Calculated properties

r²SCAN+rVV10 predicts that RbLiBa2Th4CO3F12 in Cmmm has a shear modulus of 50 GPa and a Young's modulus of 129 GPa. r2SCAN meta-GGA predicts that AsBePSn in Cc has a volume of 21.0 Å³/atom. r2SCAN meta-GGA predicts that ScZrBe2Si2 in P-3m1 has a mean energy of a set of vacancies of 2.58 eV. r²SCANh predicts that Ba3GeO in Pnma has a calculated band gap of 0.84 eV. Experiment gives it a band gap of 0.58 eV (orthorhombic inverse perovskite, ceramic, 300 K, diffuse reflectance). r2SCAN meta-GGA gives HoTi31C31H in C2/m a volume of 10.3 Å³/atom. r2SCAN meta-GGA gives LaWO4Cl in P21/c a density of 5.94 g/cm³, an energy above competing phases of 205 meV/atom and a cohesive energy of 6.20 eV/atom. r2SCAN meta-GGA predicts that Ba12O20Sr in R-3 has a volume of 18.6 Å³/atom. r2SCAN meta-GGA predicts that O32SiSn2TcZr12 in C2 has a bulk modulus of 188 GPa. r2SCAN meta-GGA gives Ca8Mn15BeP16 in P1 a magnetic moment of 0.12 μB/atom. r2SCAN meta-GGA gives O13V6 in C2/m a bulk modulus of 185 GPa. r2SCAN meta-GGA gives TaRu3 in Pm-3m a shear modulus of 140 GPa and a Young's modulus of 364 GPa. r2SCAN meta-GGA predicts that the (113) surface plane of CuSi3Ti3 in Cmcm has a surface energy of 1.86 J/m2. r2SCAN meta-GGA gives tetragonal Ge3Nb5 a bulk modulus of 193 GPa. r2SCAN meta-GGA predicts that the (010) surface plane of Ag13Zn2 in P-1 (remark: on (010), O next to Ag and Zn, H to Ag) has an energy of H2O's fragments side by side in r2SCAN of -0.10 eV. r2SCAN meta-GGA gives half-Heusler FeSbTa a bulk modulus of 190 GPa. r2SCAN meta-GGA gives the (010) surface plane of AuBi9Nb4O36W4 in Pm (on: cation) an adsorption energy of H2O on a metal or metalloid ion of -0.87 eV, an adsorption energy of NH3 on a metal or metalloid ion of -0.98 eV and an adsorption energy of H2O on a metal or metalloid ion less that of NH3 of 0.11 eV. r2SCAN meta-GGA predicts that Ir31Pd4Ta5 in P-6m2 has a bulk modulus of 337 GPa. r²SCAN+rVV10 gives Sc2SeTe2 in R-3m a shear modulus of 22 GPa and a Young's modulus of 55 GPa. r2SCAN meta-GGA gives the (010) surface of NiRuP6 in C2/m (no spin) a surface energy of 1.16 J/m2. r²SCAN+rVV10 gives As2Mg3 in I-42d a magnetic moment of 0.00 μB/atom. HSE06 hybrid DFT gives BaO4Tm2 in Pnma (remark: 4f levels left out) a calculated band gap of 4.81 eV. r²SCAN+rVV10 predicts that InLiSSe in P-3m1 has a formation energy of -1.02 eV/atom. r²SCANh predicts that NbSb31O48 in P1 has a magnetic moment of 0.00 μB/atom. r2SCAN meta-GGA predicts that Ag5Ga3Te8 in P-4 has a magnetic moment of 0.00 μB/atom.